First-principles data

With r2SCAN, we obtain for tetragonal BaCe$_4$Y$_4$ (I4/mmm) a density of states within about 0.2 eV of the Fermi energy of 2.109 states/eV per atom, a shear modulus (VRH average) of 18.86 GPa, a Hill-averaged Young's modulus of 46.76 GPa, a second-order elastic constant C$_{11}$ of 65.54 GPa, a second-order elastic constant C$_{12}$ of 1.53 GPa and a second-order elastic constant C$_{13}$ of 23.01 GPa.

With r2SCAN+D3(BJ), we obtain for triclinic C$_{12}$H$_{12}$Br$_4$CuN$_2$ (P$\bar{1}$) (under biaxial strain of +1.6% in the (100) plane) a cell parameter a of 6.703 Å, a b of 7.614 Å, a c lattice constant of 8.558 Å, a D$_{calc}$ of 2.486 g/cm3, a mean nearest-neighbour (NN) spacing of 1.313 Å and a d$_{min}$(Cu–first shell) of 2.416 Å. When C12H12Br4CuN2 (P-1) is measured, a = 6.244, b = 7.459, c = 9.59 Å (single crystal, 120 K, single-crystal X-ray diffraction, on the paper's own axes).